Computed values

r²SCAN gives Y3Zn9Ga2 (Immm) a V_zz at the Ga nucleus of 4.21 ×10²¹ V/m², a gallium electric field gradient (EFG) asymmetry parameter of 0.93, an absolute value of eQV_zz/h at the gallium nucleus of 17.4 MHz and a highest pure quadrupole resonance frequency of gallium of 9.87 MHz. r²SCAN gives rhombohedral K7Ta(SO4)6 (R-3) a V/N of 16.3 Å³ per atom. Experimentally, it has a volume of 15.80 Å³/atom (diffraction). r²SCAN gives tetragonal Sc2CoRu5B2 (P4/mbm) a V/N of 12.9 Å³ per atom. r²SCAN gives cubic Mg3MnNi2 (Fd-3m) a number of electrons in occupied 3d states per Mn atom of 5.8, an occupied Mn 3d band centre relative to E_F of -2.62 eV, a number of electrons in occupied 3d states per Ni atom of 9.0 and an occupied Ni 3d band centre relative to E_F of -1.90 eV.